Calculations on the (0001) hexagonal PaNi₅ surface (P6/mmm) with r2SCAN yield a surface energy of 2.2 J/m².
With HSE06, we obtain for CaLaAlO4 (I4mm) a calculated band gap of 4.5 eV.
Calculations on monoclinic GeMoSi₂Te₃O₂F₁₆ (C2) with r2SCAN+D4 yield a formation energy of -2.5 eV per atom.
Calculations on hexagonal TmCuO₂ (P6₃/mmc) with r2SCAN yield a depth of the self-trapped hole's level of 0.68 eV and a hole self-trapping energy of 0.13 eV.
Calculations on monoclinic HgF₂·H₂O (P2₁/c) with G₀W₀@r2SCAN yield a calculated band gap by G0W0 of 3.98 eV.
Calculations on cubic Ti₂BeZn (Fm3̄m) with r2SCAN yield a volume of 14 Å³ per atom.
With HSE06+D3, we obtain for monoclinic B₃AsP₂ (Cc) a calculated band gap of 1.9 eV.
Calculations on V2Ga2C (P-3m1) with r2SCAN yield a calculated band gap of 0.0 eV.
Calculations on hexagonal AcFe₉Si₄ (P6₃/mmc) with r2SCAN (remark: the magnetic order is undecided) yield a largest atomic moment of 2.73 μB, a magnetisation of 1.17 T, a size of the spin polarisation at Fermi level of 37 % and a lead of parallel spins over the best other order of 2 meV per magnetic atom.
Calculations on trigonal HgSi₂O₄ (P3m1) with HSE06 yield a volume of 24 Å³ per atom.
With DD-RSH-CAM with spin-orbit coupling, we obtain for orthorhombic Na₃AlTe₃ (Cmce) a calculated band gap of 3.8 eV.
With r2SCAN, we obtain for cubic MoCo₂Zn (Fm3̄m) a volume of 12 Å³ per atom.
Calculations on cubic Mn₃ZnC (Pm3̄m) with r2SCAN yield a formation energy of -0.1 eV per atom.
Calculations on wolframite-type MgMoO₄ (P2/c) with r2SCAN+rVV10 yield a volume of 11 Å³ per atom. Experiment gives MgMoO4 (C2/m) a volume of 13.23 Å³/atom (293 K, diffraction).
With HSE06, we obtain for Zn6GaHfTiO4N5 (Cc) a calculated band gap of 3.0 eV.
With r2SCAN+rVV10, we obtain for the (210) cubic RuSn₂H₆ surface (Fm3̄m) (remark: perhaps lowered by a distortion) a surface energy of 0.2 J/m².